How well do first-principles methods describe A15 Mo3Ge (Pm-3n)?

Electron-phonon coupling. Calculations give 0.47 with linear response in r2SCAN, 0.45 with linear response in PBEsol, 0.47 with r²SCAN and 0.458 with GGA-PBEsol. Measurements give 0.46 (A15, by McMillan's formula, disordered sample, residual resistivity about 45 uohm cm, mu*=0.1).

Band gap. Calculations give 0.00 eV with r²SCAN, 0.00 eV with DFT-LDA, 0.00 eV with MS1, 0.00 eV with OFR2, 0.00 eV with GGA-PBEsol, 0.00 eV with GGA-PBE, 0.00 eV with rMS-RPBEl, 0.00 eV with vdW-DF-cx, 0.00 eV with rSCAN, 0.00 eV with LDA (VWN), 0.00 eV with BLYP, 0.00 eV with HSE, 0.00 eV with WC and 0.00 eV with r2SCAN+SOC. Experiment gives 0 eV (A15, a metal, no gap).

Density. Calculations give 9.96 g/cm³ with r²SCAN, 10.12 g/cm³ with GGA-PBEsol, 10.27 g/cm³ with DFT-LDA and 9.796 g/cm³ with GGA-PBE. Measurements give 9.7 g/cm³ (cubic) and 9.97 g/cm³ (β-W type, X-ray density).

Lattice constant a. Calculations give 4.957 Å with GGA-PBE, 4.884 Å with DFT-LDA, 4.939 Å with r²SCAN and 4.908 Å with GGA-PBEsol. Measurements give 4.933 Å (polycrystal).

Formation energy. Calculations give -0.184 eV/atom with mBEEF, -0.195 eV/atom with SevenNet-l3i5 (machine-learned potential), -0.171 eV/atom with HSE, -0.176 eV/atom with MS1, -0.156 eV/atom with r²SCAN, -0.193 eV/atom with vdW-DF-cx, -0.204 eV/atom with GGA-PBEsol, -0.023 eV/atom with vdW-DF, -0.153 eV/atom with GGA-PBE, -0.16 eV/atom with PET-OMat-S (machine-learned potential), -0.189 eV/atom with SCAN, -0.016 eV/atom with BLYP, -0.211 eV/atom with DFT-LDA and -0.249 eV/atom with TM. In the lab it is -21 kJ/mol, or -0.0544 eV/atom (formation enthalpy).

Debye temperature. Calculations give 468.2 K with PET-OMAD-S (machine-learned potential), 501.8 K with HSE, 418.8 K with MACE-MPA-0 (machine-learned potential), 453.5 K with PET-OMat-S (machine-learned potential), 481.9 K with r²SCAN, 483.4 K with GGA-PBEsol and 465.2 K with GGA-PBE. In the lab it is 510 K (polycrystal, calorimetric, low-temperature specific heat).

Superconducting temperature. Calculations give 1 K with isotropic Eliashberg theory in PBEsol, 1.1 K with anisotropic Eliashberg theory in PBEsol, 1.3 K with anisotropic Eliashberg theory in r2SCAN, 1.4 K with r2SCAN, by McMillan's formula, 1.2 K with r²SCAN, 1.2 K with isotropic Eliashberg theory in r2SCAN and 1.4 K with r2SCAN, by Allen and Dynes formula. In the lab it is 1.43 K.

Resistivity at 300 K. Calculations give 15 μΩ cm with r²SCAN, 14.97 μΩ cm with GGA-PBEsol and 15.12 μΩ cm with phonons alone in r2SCAN, at 300 K. Measurements give 33.5 μΩ cm.